DFT results

SrCu [P63/mmc], Pt substituting for Cu (site 2 of 2), 1 in 16 by rev-vdW-DF2 => N(E) within ~0.4 eV of EF 0.578 states/eV per atom
Ta-Fe compound TaFe [#221] by r2SCAN meta-GGA => N(E) within ~0.2 eV of EF 0.631 states/eV per atom, mean Fermi velocity ⟨vF⟩ 5.055 10⁵ m/s, spin polarization near the Fermi level 66.92 %, highest spin moment of any atom 1.461 Bohr magnetons, local orbital moment on the most magnetic species 0.037 Bohr magnetons
Ag-Zn-In compound Ag3ZnIn8, film with its surfaces parallel to the (111) planes, t ≈ 11 Å, outermost In atoms replaced with Sn by GGA-PBEsol => electron work function 4.28 eV
ordered Ba0.5Sr0.5TiO3 [#44] by B3LYP => calculated band-gap energy 3.77 eV; vs observed: Ba0.5Sr0.5TiO3 (alloy, Pm-3m): optical gap 3.2 eV (film, spin-coated at 8000 rpm on Si(100), annealed 850 C, reflectance Tauc plot)
Ti3CN2 [Cmcm], (010) surface, 12.7 Å film by GGA-PBEsol => electron work function 3.45 eV
ordered In0.5Ga0.5Se [#25], freestanding sheet, 2-layer by HSE06+D3 => calculated band-gap energy 2.06 eV
Sr-Pt-Al compound SrPtAl2 [#166], neutral antisite Pt on the Al sublattice (Pt_Al), supercell of 32 atoms by r2SCAN+rVV10 => N(E) within ~0.4 eV of EF 0.482 states/eV per atom
Pd-Ni-Cu compound PdNi4Cu4 [#139], (100) slab, d_slab = 7.6 Å by MS-B86bl (remark: doubtful: it includes the strain energy of another functional's geometry) => γ_surf 1.81 J/m²
palladium chromium oxide PdCrO4 [#109], (110) slab, d_slab = 8.9 Å by GGA-PBEsol => net magnetization 0.16 μB/atom
Sr2Ag3Zn [Fmmm] by r2SCAN meta-GGA => N(E) within ~0.4 eV of EF 0.495 states/eV per atom
Ir-Pt-Al compound Ir3PtAl4 [#123], (110) slab, d_slab = 6.2 Å by r2SCAN+SOC (remark: doubtful: it includes the strain energy of another functional's geometry) => γ_surf 2.20 J/m²
Mo-Fe-Ga compound MoFeGa [#189] by HISS => N(E) within ~0.4 eV of EF 0.341 states/eV per atom
La2ScPt4Al3 [P-4m2], neutral Pt vacancy (site 3 of 3), 30-atom cell by HSEsol => N(E) within ~0.4 eV of EF 0.565 states/eV per atom
MgRh2PdB [P4/mmm], neutral Rh-on-Mg antisite, 30-atom cell, from the pure elements by BEEF-vdW (remark: doubtful: it includes the strain energy of another functional's geometry) => defect formation enthalpy ΔHf 2.42 eV
Pb4O2SBr2(010) surface [#12], d_slab = 8.1 Å by GGA-PBEsol => ionization potential (IP) 5.04 eV
lanthanum scandium aluminum oxide La2ScAlO6 [#146] by r2SCAN meta-GGA => calculated maximum gap around the Fermi energy 4.653 eV, calculated electronic gap between occupied and empty levels 4.653 eV
Hg3STe2(010) surface [#44], d_slab = 13.4 Å by HSEsol => E_vac − E_CBM 4.61 eV
potassium silver arsenide K2AgAs [#63], Mn atom occupying an Ag lattice site (Mn_Ag), Mn doping level: 25% by SOGGA11 => total magnetic moment per cell 4 Bohr magnetons, highest spin moment of any atom 3.726 Bohr magnetons
Zr-Cr-Al compound Zr3Cr8Al [#156], neutral antisite Al on the Cr sublattice (Al_Cr) (site 1 of 4), 36-site supercell, all Δμ = 0 relative to the elemental phases by r2SCAN+rVV10 => defect formation enthalpy ΔHf -0.86 eV
cubic CdCsCl3 by r2SCANh => calculated maximum gap around the Fermi energy 3.202 eV, calculated electronic gap between occupied and empty levels 3.202 eV; vs observed: CdCsCl3 (P63/mmc): optical gap 4.75 eV (optical absorption)
BiSbSe2Te [#160], freestanding sheet, 1-layer slab by PBEsol+D3 => me* 0.10 m0
ordered In0.375Al0.625P [#160], neutral Al self-interstitial (Al_i), 48-site supercell, all Δμ = 0 relative to the elemental phases by HSE06 hybrid DFT (remark: doubtful: it includes the strain energy of another functional's geometry) => defect formation enthalpy ΔHf 3.68 eV
Pd-Ni compound PdNi5 [#189], (10-10) slab, d_slab = 3.8 Å by HSE12s => N(E) within ~0.2 eV of EF 0.223 states/eV per atom, spin polarization near the Fermi level 8.68 %, highest spin moment of any atom 1.047 Bohr magnetons
ordered BeHg0.5Zn0.5Te2(11-20) surface [#156], d_slab = 8.3 Å by HISS => E_vac − E_CBM 3.19 eV